{"formula": "TiMoS2Te2", "sg": "P-6m2", "xc": "rev-vdW-DF2", "volume [Å³/atom]": 22}
{"formula": "rock-salt gallium telluride", "case": "[001] axis strained uniaxially by -0.75%", "xc": "hybrid DFT (HSE06)", "volume [Å³/atom]": 25, "measured": "unstrained GaTe (C2/m): volume 29.94 Å³/atom (diffraction)"}
{"formula": "Pd2Co13", "sg": "P-1", "xc": "DFT (PBEsol)", "volume [Å³/atom]": 11}
{"formula": "PbSnS2", "sg": "Amm2", "case": "(001) plane strained biaxially by -1%", "xc": "rVV10", "volume [Å³/atom]": 26}
{"formula": "ReSSe", "sg": "Pm", "xc": "r2SCAN+D3(BJ)", "volume [Å³/atom]": 19}
{"formula": "NbGa2O4", "sg": "Imma", "xc": "DFT (r2SCAN)", "volume [Å³/atom]": 11}
{"formula": "YCo3Ni2", "sg": "P6/mmm", "case": "spins parallel", "xc": "OFR2", "volume [Å³/atom]": 13}
{"formula": "Zr3PtPdNiAl3", "sg": "P-62c", "xc": "MACE-MPA-0 (machine-learned potential)", "volume [Å³/atom]": 17}